Computed values

Rb2AgSb (Cmcm), +0.8% biaxial strain in the (100) plane | PBEsol | calculated bandgap energy: 1.17 eV
InSb3Te6, two-dimensional (2D) nanosheet | HSE06@PBE (remark: doubtful) | E_vac − E_VBM: 5.02 eV
β-quartz GeO2 (P6222, #180) | mBJ (remark: doubtful) | reciprocal of the direction-averaged inverse hole effective mass: 4.767 m₀
Heusler TiNi2Al | PBE | average DOS within approximately ±0.2 eV of the Fermi level: 0.884 states/eV per atom | ⟨vF⟩: 2.845 10⁵ m/s
BaCaTi2O6 (P4/mmm) | PW91 | calculated bandgap energy: 1.82 eV
Pt3S2Se4 (P-3m1, #164) | LDA (remark: doubtful: it includes the strain energy of another functional's geometry) | ΔEf: -0.44 eV atom⁻¹
ZrO2 (P3121, #152) | PBE | V/N: 25.8 Å3/atom; vs experimental value: ZrO2 (P21/c): volume = 11.74 Å³/atom (diffraction)
CuAu-ordered InGaP2 | GFN1-xTB (tight binding) | GH: 32.32 GPa | Hill Young's modulus EH: 84.38 GPa | C11: 120.8 GPa | C12: 38.44 GPa | C13: 57.20 GPa | C33: 102.8 GPa
PbGeSSe (Pmc21, #26), biaxial ε∥ = -1.5%, (010) plane | PBEsol | me*: 0.23 m₀
CdZn3S4 (P3m1, #156), biaxial ε∥ = -1%, (0001) plane | PET-OMAD-S (machine-learned potential) | V/N: 20.2 Å3/atom
La2AsF2Cl (P4mm, #99) | PET-MAD-S 1.6 (machine-learned potential) | incompressibility: 75 GPa
WMoSe3Te (P3m1) | PBE+D3(BJ) | calculated lowest direct bandgap: 1.339 eV
Bi2Te2Se, sheet, +1% biaxial strain in its plane | PET-OMat-S (machine-learned potential) | energy difference ΔE with respect to the unstrained lattice: 1.242 meV/atom | mean in-plane stress (σxx + σyy)/2 (negative in compression): 0.592 N/m
Fe2PtNi2 (Cm, #8), biaxial ε∥ = +3%, (001) plane | PBEsol | largest Ni–ligand distance in the first coordination shell: 2.735 angstrom | out-of-plane strain normal to (001): -3.897 %
Zn2CrMn2O8 (Pmn21, #31) | PBE+U | ΔEf: -1.88 eV atom⁻¹
wurtzite InAs | r2SCAN | V/N: 28.5 Å3/atom; vs experimental value: InAs (F-43m): volume = 27.79 Å³/atom (diffraction)
Ga2AlB3N6 (P3m1, #156) | PET-OMat-S (machine-learned potential) | GH: 131.7 GPa | Hill Young's modulus EH: 332.9 GPa | C11: 379.8 GPa | C12: 171.6 GPa | C13: 97.08 GPa | C33: 654.8 GPa
Hf3V2Se10 (P-3m1, #164) | LDA | net magnetization: 0.14 Bohr magnetons per atom
YTaO4 (P-4m2) | r2SCAN | softest optical mode frequency at q = 0 (negative if unstable): -179.1 cm⁻¹
MgS (F-43m, #216) | PBE | calculated bandgap energy: 3.39 eV
ZrNiGeSi (Pmn21, #31) | PBEsol | average DOS within approximately ±0.2 eV of the Fermi level: 0.294 states/eV per atom
GeSi3O8 (P312, #149), P312 configuration, 38% heteroatomic pairs | PBEsol | total energy with respect to the P3-ordered phase: -0.514 meV/atom
Al3As2P (P3m1, #156) | LDA | calculated bandgap energy: 1.23 eV
Ti3Ni3Al2 (Pm, #6), [001] axis strained uniaxially by +1% | PET-OMat-S (machine-learned potential) | energy difference ΔE with respect to the unstrained lattice: 0.669 meV/atom | applied uniaxial stress (σ > 0 for tension): 1.441 GPa